Calculations on Li6SbBi (P-6m2) with DFT (r2SCAN) (remark: doubtful: it includes the strain energy of another functional's geometry) yield an energy of formation of -0.69 eV per atom.
Calculations on CoPt2Si6 (P-3m1) with SevenNet-l3i5 (machine-learned potential) yield a lowest optical phonon at the zone centre (negative if imaginary) of 39.18 cm⁻¹.
Calculations on CsRbClI (R3m) with HSE06@PBE yield a calculated smallest direct gap of 4.727 eV.
With MACE-MPA-0 (machine-learned potential), we obtain for Zn2In2O5 (P63/mmc) an energy of formation of -1.59 eV per atom.
Calculations on LiPbSi (P63/mmc) with DFT-PBE (remark: doubtful) yield a density of states within about 0.2 eV of the Fermi level of 0.379 states/eV per atom.
With r2SCAN+D3(BJ), we obtain for Cu2InScO4 (P-3m1) a volume of 13.0 Å³ per atom.
With DFT-PBEsol, we obtain for LaCrGe3 (P63/mmc) a volume of 18.4 Å³ per atom. Measurements on LaCrGe3 (P63/mmc) find a volume of 19.20 Å³/atom (295 K, diffraction).
Calculations on CdSnO3 (cadmium metastannate) (Cm) with MACE-MPA-0 (machine-learned potential) (remark: without LO-TO splitting) yield a top optical phonon of 614 cm⁻¹.
Calculations on WS2 (P63/mmc) (+2% biaxial strain in the (0001) plane) with GFN1-xTB (tight binding) yield an energy relative to the unstrained cell of 9.755 meV/atom and a mean in-plane stress, positive in tension of 4.451 GPa.
Calculations on CdMgSSe (P3m1) (ε_[1-100] = +0.5%, uniaxial) with DFT (LDA) yield a mean electron mass of 0.15 electron masses.
With DFT-PBEsol, we obtain for Cs2HfCl3I3 (R3m) a hole mass (harmonic mean over directions) of 0.683 m_e.
Calculations on Ga3YN4 (Cm) with DFT-PBEsol yield a calculated band gap of 1.19 eV.
With PET-OMat-S (machine-learned potential), we obtain for ScBiAl2O6 (P-3m1) a lowest optical phonon at the zone centre (negative if imaginary) of 75.96 cm⁻¹.
With SevenNet-l3i5 (machine-learned potential), we obtain for Mg2Hg2OF6 (Pmmn) a lowest optical phonon at the zone centre (negative if imaginary) of -68.22 cm⁻¹.
Calculations on rock-salt SrS (Fm-3m) (at 3 GPa) with DFT-PBEsol yield a hole mass (harmonic mean over directions) of 0.485 m_e.
Calculations on an atomically thin sheet of MgI2 (magnesium iodide) with PET-OMat-S+D3(BJ) (machine-learned potential) yield a lowest optical phonon at the zone centre (negative if imaginary) of 62.19 cm⁻¹.